We ran PBEsol on Be2Cd2ZnTe5 [R3m] (remark: doubtful) and found that its static relative permittivity is 10.8.
We ran PBEsol on Ca3PbF8 [Pm-3m] (under biaxial strain of +1.6% in the (001) plane, other dimensions fixed) and found that its static relative permittivity is 12.7.
We ran PBEsol on KGeF3 [P21/m] and found that its static relative permittivity is 6.4.
We ran r2SCAN on K3Na3Sb2AsH3 [R3] and found that its static relative permittivity is 12.5.
We ran r2SCAN on CsKTe [R-3m] and found that its static relative permittivity is 5.9.
When RbIBr2 [R-3m] (on the lattice of KIBr2) is calculated with r2SCAN, the static relative permittivity is 4.9.
We ran PBEsol on BiAsTa2O8 [P-1] and found that its static relative permittivity is 28.6.
When CO2 (Pa-3) is measured, the static permittivity is 2.12 (polycrystal, 96% dense, time-domain reflectometry). When carbon dioxide [C2] is calculated with PBEsol, the static relative permittivity is 5.6.
When PbMgCd2TeSSe2 [P1] is calculated with PBEsol, the static relative permittivity is 12.7.
We ran r2SCAN on Ba3Hf2O7 [I4/mmm] ((100) in-plane biaxial strain of -0.75%) and found that its static relative permittivity is 29.3.
When RbKSe [P42/mmc] is calculated with PBEsol, the static relative permittivity is 6.5.
When BaBeSbH [P3m1] (on the lattice of SrBeSbH) is calculated with r2SCAN, the static relative permittivity is 12.5.
When Na2Ga2O2SSe [Pm] is calculated with PBEsol, the static relative permittivity is 7.4.
When YTl2BiSe4 [P2/m] is calculated with r2SCAN, the static relative permittivity is 47.4.
We ran r2SCAN on CsRb2KS2 [P-4m2] (uniaxially strained by +3.6% along [100], zero transverse strain) and found that its static relative permittivity is 6.6.
When Na2MgZrSe4 [P2/m] is calculated with PBEsol (remark: doubtful), the static relative permittivity is 40.1.